Computed values

Compound, Space group, System, Theory, Remark, Result, observed
LaPd2Pt3, No. 65, -, PET-OMat-S (machine-learned potential), -, atomic volume 19 A^3/atom, -
GdSb, Fm-3m, "(001) surface, 15.3 Å film", PBEsol, doubtful: it includes the strain energy of another functional's geometry, surface energy per unit area 0.6 J/m^2, -
HfZrGe2S8, No. 89, -, PBEsol, -, density of states within about 0.4 eV of the Fermi energy 0.092 states/eV per atom, -
SnGeSeTe, No. 6, "two-dimensional crystal, 1 layer thick", rev-vdW-DF2, doubtful, ionization potential 4.0 eV, -
Ti2InN3, P-3m1, "neutral N vacancy (next to 6 Ti), 24-atom cell", PBEsol, -, mean outward relaxation of the nearest neighbours around the defect 0.081 Å; largest displacement of a host atom 0.082 Å, -
3C-silicon carbide, No. 216, "(110) surface plane, hydrogen-terminated film, 9.3 Å thick", PBE0@PBE, -, ionization potential 6.1 eV, -
β-quartz GeO2, P6222, -, PBEsol, -, density 3.526 g/cm³; mean nearest-neighbour distance 1.736 Å; a 5.381 Å; c lattice constant 5.897 Å; mean nearest-neighbour (NN) distance of germanium for a coordination number of 4 1.736 Å, "GeO2 (rutile structure, P42/mnm): density = 6.279 g/cm³ (298 K)"
ZrMoN2, No. 187, -, r2SCAN, -, density of states within about 0.4 eV of the Fermi energy 0.401 states/eV per atom, -
Zr2Sn2SSe7, No. 8, "two-dimensional crystal, 2-layer stack", PBE+D3(BJ), -, cleavage energy Ecl 0.4 J/m^2, -
C15 HfNi2, -, -, PBE, -, a 6.921 Å, a = 6.906 Å (diffraction)
BiSbSe2Te, No. 166, "two-dimensional crystal, 2-layer stack", PBE+D3(BJ), -, ionization potential 5.2 eV, -
RuRhAl2, -, "(110)-oriented film, thickness t ≈ 10 Å", vdW-DF-cx, -, density of states within about 0.2 eV of the Fermi energy 0.580 states/eV per atom, -